First-principles data

[DFT (r2SCAN)] Ti-Ru-Mg compound Ti3Ru2Mg3 in P-62m: computed band gap Eg = 0.00 eV
[optB88-vdW] Rb2Sc2Bi2Se (rubidium scandium bismuth selenide) in I4/mmm: average volume per atom = 34.9 Å^3/atom
[SevenNet-l3i5 (machine-learned potential)] ScPt2Cd in Fm-3m: enthalpy of formation = -0.84 eV atom⁻¹
[DD-RSH-CAM] B1 YN: computed band gap Eg = 1.11 eV [experiment: band gap = 1.5 eV]
[DFT-PBEsol] Cd7HgS7Se in R3m, +2% uniaxial strain along [0001], other dimensions held (remark: doubtful: the gap is so narrow that the bands may be crossed or inverted): computed band gap Eg = 0.08 eV
[PET-OMat-S (machine-learned potential)] stannite CdCu2GeSe4 in I-42m, -1% biaxial strain in the (001) plane: average volume per atom = 23.7 Å^3/atom
[DFT-PBEsol] Mg-Mn-Zn compound MgMnZn in P4/nmm: K0 = 89 GPa
[HSEsol] ScInSe3 (scandium indium selenide) in R3m: computed band gap Eg = 1.73 eV
[DFT-PBEsol] Na2InAlTe4 (sodium indium aluminum telluride) in I-4: ε(0) = 9.3
[r2SCAN+rVV10] Si2CN4 in Aea2 (remark: doubtful: the result may have an error that comes from the set-up or the analysis): average electron effective mass = 1.07 mₑ
[DFT-PBEsol] MnFeF6 (manganese iron fluoride) in R-3 (remark: not the ground state): DOS near EF (about ±0.2 eV) = 0.714 states/eV per atom, spin polarization near the Fermi level = -34.86 %, GH = 24.61 GPa, isotropic Young's modulus in the Voigt–Reuss–Hill (VRH) scheme = 45.89 GPa, second-order elastic constant C11 = 49.25 GPa, second-order elastic constant C12 = -28.00 GPa
[DFT (r2SCAN)] Ba2CoWO6 in Fm-3m: K0 = 145 GPa
[SCAN] InAl2Cu4BS8 in C2: computed direct gap Eg,dir = 1.748 eV
[DFT (r2SCAN)] TlNiInF6 (thallium nickel indium fluoride) in P312: magnetization M = 0.22 μB/atom
[hybrid DFT (HSE06)] MgHgS2 (magnesium mercury sulfide) in Cm, +2% biaxial strain in the (001) plane: computed direct gap Eg,dir = 2.041 eV, E_strained − E_unstrained = 4.154 meV/atom, mean in-plane stress (negative in compression) = 1.371 GPa
[GFN1-xTB (tight binding)] TiPd7 in Fm-3m, at 3 GPa: K0 = 160 GPa
[DFT (LDA)] CoCuP2O7 in C2: magnetization M = 0.36 μB/atom
[hybrid DFT (HSE06)] YTi3N4 (yttrium titanium nitride) in P6_3/mmc: DOS near EF (about ±0.4 eV) = 0.295 states/eV per atom
[DFT-PBEsol] BaMn2Ge2 (barium manganese germanide) in I4/mmm, +1% biaxial strain in the (001) plane: DOS near EF (about ±0.2 eV) = 0.626 states/eV per atom, spin polarization near the Fermi level = -47.82 %, largest local magnetic moment (spin contribution) = 2.265 μ_B, magnetocrystalline anisotropy per atom (positive favours an easy axis over an easy plane) = 0.342 meV/atom, magneto-crystalline anisotropy energy (MAE) per volume (positive values favour an easy axis) = 2.701 MJ/m³, M_orb for the most magnetic atomic species = 0.029 μ_B [experiment: unstrained BaMn2Ge2 (I4/mmm): ordered moment = 3.6 μB (for Mn, roughly, at 2 K, by neutron diffraction)]
[LDA+SOC] Ir-Ni-Sn compound Ir2NiSn in P4/mmm: DOS near EF (about ±0.2 eV) = 0.903 states/eV per atom
[rMS-RPBEl] Sr-Ag-Zn compound SrAg4Zn in P-6m2, +1% biaxial strain in the (0001) plane (remark: doubtful): DOS near EF (about ±0.2 eV) = 0.440 states/eV per atom
[hybrid DFT (HSE06)] FePtSe4 in P21/c (remark: doubtful: it relaxed to a cell whose proportions differ from the given one's by over 8%): computed direct gap Eg,dir = 0.596 eV
[DFT (r2SCAN)] Yb-Pd-Pt compound YbPd2Pt in P4/mmm, +1.6% biaxial strain in the (001) plane, other dimensions held (remark: doubtful): mean carrier speed at the Fermi energy = 0.675 10⁵ m/s
[DFT-PBEsol] CaAgGe (calcium silver germanide) in P6_3/mmc: average volume per atom = 21.0 Å^3/atom
[HISS+SOC] K4Cs2I5Br in Amm2: average volume per atom = 49.1 Å^3/atom
[DFT (r2SCAN)] Mn-Pd-Al compound Mn2Pd3Al in P4mm, spins ferromagnetic (remark: doubtful: it includes the strain energy of another functional's geometry): enthalpy of formation = -0.49 eV atom⁻¹
[hybrid DFT (HSE06)] PdIn in Pm-3m, +3.6% biaxial strain in the (110) plane: computed band gap Eg = 0.00 eV [experiment: unstrained PdIn (B2, Pm-3m): band gap = 0 eV (a metal, no gap)]
[B1WC] Al2Ga2S5Se in C2: computed direct gap Eg,dir = 2.253 eV
[DFT (r2SCAN)] Sr-Mg-Ag compound SrMg2Ag4 in I4/mmm, +1% uniaxial strain along [110]: average volume per atom = 21.3 Å^3/atom
[DFT-PBEsol] Rh-Co-Ir-Al compound RhCo2Ir2Al5 in P4/mmm (remark: without LO-TO splitting): maximum zone-center phonon frequency (no LO-TO splitting) = 447 cm⁻¹
[DFT (LDA)] Rb2MnBr4 (rubidium manganese bromide) in I4/mmm, on the lattice of Rb2MnCl4: magnetization M = 0.67 μB/atom
[PET-OMAD-S (machine-learned potential)] GaIn3AlN5 in R3m, -1.5% uniaxial strain along [11-20]: average volume per atom = 13.6 Å^3/atom